DFT results

[PBE] zinc-blende SiGe (F-43m): shear modulus (VRH average) = 54.44 GPa, VRH-averaged elastic modulus E = 130.2 GPa, ΔE_mix vs. Fd-3m Ge and Fd-3m Si = 29.47 meV/atom, Voigt-Reuss-Hill Poisson ratio ν_VRH = 0.196, speed of sound (longitudinal, polycrystalline) = 6.220 km s⁻¹, transverse sound velocity vt of the polycrystalline aggregate = 3.824 km s⁻¹
[PBE] ordered Ge1.5Si1.5N4 (P-6, no. 174): shear modulus (VRH average) = 97.50 GPa, VRH-averaged elastic modulus E = 251.6 GPa, elastic stiffness c11 = 332.1 GPa, elastic stiffness c12 = 158.0 GPa, elastic stiffness c13 = 92.36 GPa, elastic stiffness c33 = 450.6 GPa
[r2SCAN] ordered Sn0.375Si0.125Ge0.5 (P-43m, no. 215): shear modulus (VRH average) = 40.61 GPa, VRH-averaged elastic modulus E = 99.37 GPa, formation energy referenced to the F-43m phases of SiGe and SnGe = 33.38 meV/atom, Voigt-Reuss-Hill Poisson ratio ν_VRH = 0.224, Vickers hardness HV from an empirical formula = 6.131 GPa, speed of sound (longitudinal, polycrystalline) = 4.662 km s⁻¹
[PET-OMAD-S (machine-learned potential)] TaNbB2 (Amm2): shear modulus (VRH average) = 183.5 GPa, VRH-averaged elastic modulus E = 441.2 GPa, Voigt-Reuss-Hill Poisson ratio ν_VRH = 0.203, speed of sound (longitudinal, polycrystalline) = 6.694 km s⁻¹, transverse sound velocity vt of the polycrystalline aggregate = 4.088 km s⁻¹, Debye temperature from elastic wave velocities = 601.2 K
[SevenNet-0 (machine-learned potential)] ordered Mo2.5W0.5Re (P-4m2, no. 115): shear modulus (VRH average) = 79.66 GPa, VRH-averaged elastic modulus E = 220.8 GPa, highest phonon frequency at q = 0 for the cell used in the calculation = 279.0 cm⁻¹, formation energy referenced to the Pm-3n phases of W3Re and Mo3Re = -12.72 meV/atom, Voigt-Reuss-Hill Poisson ratio ν_VRH = 0.386, speed of sound (longitudinal, polycrystalline) = 5.617 km s⁻¹
[PET-OMat-S (machine-learned potential)] zinc-blende GaAs: shear modulus (VRH average) = 38.56 GPa, VRH-averaged elastic modulus E = 94.95 GPa, elastic stiffness c11 = 95.25 GPa, elastic stiffness c12 = 40.71 GPa, elastic stiffness c44 = 48.63 GPa, Voigt-Reuss-Hill Poisson ratio ν_VRH = 0.231 [experiment: shear modulus 46.6 GPa, Young's modulus 116 GPa, C11 121.1 GPa, C12 53.8 GPa (cubic, single crystal), C44 59.6 GPa (cubic, 298 K), Poisson's ratio 0.244 (isotropic average of measured elastic constants)]
[PET-OMat-S (machine-learned potential)] intermetallic Ni2InBi (Pmn2_1, no. 31): shear modulus (VRH average) = 28.47 GPa, VRH-averaged elastic modulus E = 77.55 GPa, Voigt-Reuss-Hill Poisson ratio ν_VRH = 0.362, speed of sound (longitudinal, polycrystalline) = 3.570 km s⁻¹, transverse sound velocity vt of the polycrystalline aggregate = 1.661 km s⁻¹, Debye temperature from elastic wave velocities = 213.5 K
[rev-vdW-DF2] GeBiSb3Te7 (P3m1, no. 156): shear modulus (VRH average) = 23.98 GPa, VRH-averaged elastic modulus E = 58.94 GPa, elastic stiffness c11 = 77.68 GPa, elastic stiffness c12 = 17.36 GPa, elastic stiffness c13 = 24.50 GPa
[MACE-MPA-0 (machine-learned potential)] intermetallic Fe3Ni2 (C2/m, no. 12): shear modulus (VRH average) = 60.53 GPa, VRH-averaged elastic modulus E = 162.1 GPa, Voigt-Reuss-Hill Poisson ratio ν_VRH = 0.339, speed of sound (longitudinal, polycrystalline) = 5.516 km s⁻¹, transverse sound velocity vt of the polycrystalline aggregate = 2.722 km s⁻¹, Debye temperature from elastic wave velocities = 402.1 K [experiment: Fe0.60Ni0.40 (alloy, Fm-3m): shear modulus 72 GPa (paramagnetic-state modulus)]
[SevenNet-l3i5 (machine-learned potential)] LaGeSi (I-4m2, no. 119): shear modulus (VRH average) = 16.56 GPa, VRH-averaged elastic modulus E = 45.79 GPa, elastic stiffness c11 = 82.95 GPa, elastic stiffness c12 = 52.74 GPa, elastic stiffness c13 = 57.02 GPa, elastic stiffness c33 = 83.70 GPa
[SevenNet-0 (machine-learned potential)] tantalum vanadium carbide (Ta2VC3) (Immm, no. 71): shear modulus (VRH average) = 107.7 GPa, VRH-averaged elastic modulus E = 291.4 GPa
[Stillinger-Weber (force field)] zinc-blende CdTe: shear modulus (VRH average) = 19.92 GPa, VRH-averaged elastic modulus E = 51.71 GPa, elastic stiffness c11 = 63.38 GPa, elastic stiffness c12 = 32.25 GPa, elastic stiffness c44 = 23.50 GPa, Voigt-Reuss-Hill Poisson ratio ν_VRH = 0.298 [experiment: shear modulus 14.2 GPa, Young's modulus 35.9 GPa (ceramic, 298 K, hot pressed), C11 53.5 GPa (300 K), C12 36.81 GPa (zincblende, 298 K), C44 20.18 GPa (zinc blende, 298 K), Poisson's ratio 0.41 (zincblende)]
[WC] ordered PbSe0.5S0.5 (P4/mmm, no. 123): shear modulus (VRH average) = 30.16 GPa, VRH-averaged elastic modulus E = 76.66 GPa, formation energy referenced to the Fm-3m phases of PbS and PbSe = 14.40 meV/atom, Voigt-Reuss-Hill Poisson ratio ν_VRH = 0.271, speed of sound (longitudinal, polycrystalline) = 3.490 km s⁻¹, transverse sound velocity vt of the polycrystalline aggregate = 1.957 km s⁻¹
[PET-OMAD-S (machine-learned potential)] Au2In3Sn (R3m): shear modulus (VRH average) = 12.15 GPa, VRH-averaged elastic modulus E = 34.38 GPa, elastic stiffness c11 = 83.46 GPa, elastic stiffness c12 = 59.67 GPa, elastic stiffness c13 = 59.74 GPa, elastic stiffness c33 = 83.73 GPa
[PBE] zinc-blende SiC: shear modulus (VRH average) = 186.6 GPa, VRH-averaged elastic modulus E = 433.2 GPa, elastic stiffness c11 = 383.6 GPa, elastic stiffness c12 = 127.2 GPa, elastic stiffness c44 = 240.1 GPa, Voigt-Reuss-Hill Poisson ratio ν_VRH = 0.161 [experiment: shear modulus 192 GPa (zinc blende (3C, beta), quoted earlier experiment), Young's modulus 410 GPa (beta, ceramic, sintered), C11 390 GPa (cubic), C12 132 GPa (give or take 10), C44 256 GPa (cubic), Poisson's ratio 0.16 (β, cubic, polycrystal, CVD material)]
[PBEsol] FeTeO4F (C2/c, no. 15) (remark: not the ground state): shear modulus (VRH average) = 26.89 GPa, VRH-averaged elastic modulus E = 66.44 GPa, max. atomic spin moment ms = 3.793 Bohr magnetons, Voigt-Reuss-Hill Poisson ratio ν_VRH = 0.235, speed of sound (longitudinal, polycrystalline) = 4.176 km s⁻¹, transverse sound velocity vt of the polycrystalline aggregate = 2.457 km s⁻¹